SiTe (Cmc21), -1% biaxial strain in the (010) plane; HSE06+D3(BJ); lowest Γ-point phonon frequency excluding acoustic modes (imaginary reported as negative): 63.10 cm-1
NiPtIr$_2$ (Pmmm); DFT-HSE06 (remark: doubtful: it includes the strain energy of another functional's geometry); enthalpy of formation: 0.1 eV/atom
Sn$_3$Ge$_4$C$_3$ (Cm); DFT-HSE06; V/N: 18 Å^3/atom
CdBe5S5Se (P3m1); HSEsol; V/N: 16 Å^3/atom
GaAs, [001], [110] shear strain component = +6.75%; PET-OMAD-S (machine-learned potential); strain energy per atom: 15.99 meV per atom; shearing stress (τ): 3.308 GPa
Ga$_2$B$_2$NAs$_3$ (Cm); DFT-r2SCAN; enthalpy of formation: 0.1 eV/atom
NaLiTe (F-43m); AM05; directionally averaged hole effective mass (harmonic mean): 0.592 m_e; G$_{Hill}$: 11.63 GPa; Young's modulus (Voigt–Reuss–Hill average): 29.84 GPa; single-crystal elastic constant C11: 39.80 GPa; single-crystal elastic constant C12: 14.50 GPa
ZnRh$_2$Mo (P4/mmm); DFT-r2SCAN; V/N: 14 Å^3/atom
KNO$_3$ (R32); DFT (LDA); enthalpy of formation: -1.3 eV/atom [experiment: KNO3 (niter, Pnma): formation enthalpy = -117.76 kcal/mol (298 K)]
Al2Ga3P3Se3 (Pm); optB88-vdW; directionally averaged hole effective mass (harmonic mean): 0.730 m_e
InAuNiPd (Pmmm), under biaxial strain of -3% in the (001) plane; OFR2; electronic density of states near the Fermi level (within about 0.2 eV): 0.292 states/eV per atom; strain energy per atom: 21.91 meV per atom; mean in-plane stress (negative in compression): -7.984 GPa
Mn3Co (Pm-3m); DFT (LDA) (remark: doubtful); enthalpy of formation: -0.1 eV/atom
SrAl2S4 (I422), on the lattice of BaAl2S4; GW (G0W0@HSE06); calculated minimum direct energy gap: 5.490 eV
Ta2V3Cr (R-3m), on the lattice of Zr2V3Cr; DFT-PBEsol; lowest Γ-point phonon frequency excluding acoustic modes (imaginary reported as negative): 136.4 cm-1
Zn$_3$YN$_3$ (P6$_3$/mmc); DFT-r2SCAN; average electron effective mass: 0.16 m_e
TiCoSi (P4/nmm), at 10 GPa; DFT-r2SCAN; calculated E$_{gap}$: 0.0 eV
ZnCN2 (I-42d), -1.5% uniaxial strain along [110], other dimensions held; DFT-r2SCAN (remark: without LO-TO splitting); highest phonon wavenumber at q = 0 (without LO–TO splitting): 2119 cm-1
LiAgB2Te4 (I-4); MACE-MPA-0 (machine-learned potential) (remark: doubtful: it relaxed to a cell whose proportions differ from the given one's by over 8%); G$_{Hill}$: 4.45 GPa; Young's modulus (Voigt–Reuss–Hill average): 12.82 GPa; single-crystal elastic constant C11: 43.66 GPa; single-crystal elastic constant C12: 26.13 GPa; single-crystal elastic constant C13: 34.39 GPa; single-crystal elastic constant C33: 38.00 GPa
TaNa$_3$SSe$_3$ (R3m), at the lattice parameters of Ag$_3$TaSSe$_3$; HLE16; direction-averaged optical dielectric constant: 2.817; orientationally averaged refractive index in the long-wavelength limit: 1.679; birefringence Δn (n$_e$ − n$_o$): -0.049
SnIrRhHf (F$\bar{4}$3m); DFT-PBEsol; volumetric mass density: 14.67 g/cm^3; average nearest-neighbor distance: 2.792 Å; lattice parameter along the a axis: 6.449 Å; avg. NN distance at the Ir site (8 neighbors): 2.792 Å
beta-GaSe (P63/mmc), -0.75% uniaxial strain along [1-100]; rVV10 (remark: without LO-TO splitting); highest phonon wavenumber at q = 0 (without LO–TO splitting): 289 cm-1 [experiment: unstrained GaSe (hexagonal layered (beta), P63/mmc): highest zone-centre phonon = 306.4 cm⁻¹ (single crystal, Raman scattering)]
ScPt2In (P4/mmm); DFT-HSE06; lowest Γ-point phonon frequency excluding acoustic modes (imaginary reported as negative): 88.61 cm-1
LaRuBN (P4/nmm); DFT-HSE06; electronic density of states near the Fermi level (within about 0.2 eV): 0.327 states/eV per atom
Ba$_2$TeSe$_2$S (P1); DFT-r2SCAN (remark: doubtful: the k-mesh, or the interpolation on it, may be too coarse); average electron effective mass: 0.05 m_e
LaSc3N4 (P-43m); r2SCAN+rVV10; V/N: 16 Å^3/atom
GeCu$_3$ (P6$_3$/mmc); DFT-HSE06; calculated E$_{gap}$: 0.0 eV
MoFe2ScN (P4/mmm); TM; V/N: 13 Å^3/atom
HfSe (P$\bar{6}$m2); DFT-PBEsol (remark: without LO-TO splitting); highest phonon wavenumber at q = 0 (without LO–TO splitting): 219 cm-1
GaNbTiHf (Cmm2); DFT-r2SCAN; V/N: 18 Å^3/atom
B2 AlRu, uniaxial [001] strain of -2.4%; DFT-PBEsol; ρ$_{ab}$ (phonon-limited, 300 K): 6.531 uOhm cm; c-axis ρ$_e$-ph at 300 K: 6.292 uOhm cm; λ: 0.358; electron mean free path at 300 K: 9.137 nm [experiment: unstrained AlRu (Pm-3m): resistivity = 14.3 μΩ cm (polycrystal, 300 K, van der Pauw)]
AgMgP (P4/nmm); DFT-HSE06; calculated E$_{gap}$: 0.2 eV
Al$_3$Ga$_3$P$_4$As$_2$ (P3m1); PET-OMat-S (machine-learned potential); enthalpy of formation: -0.5 eV/atom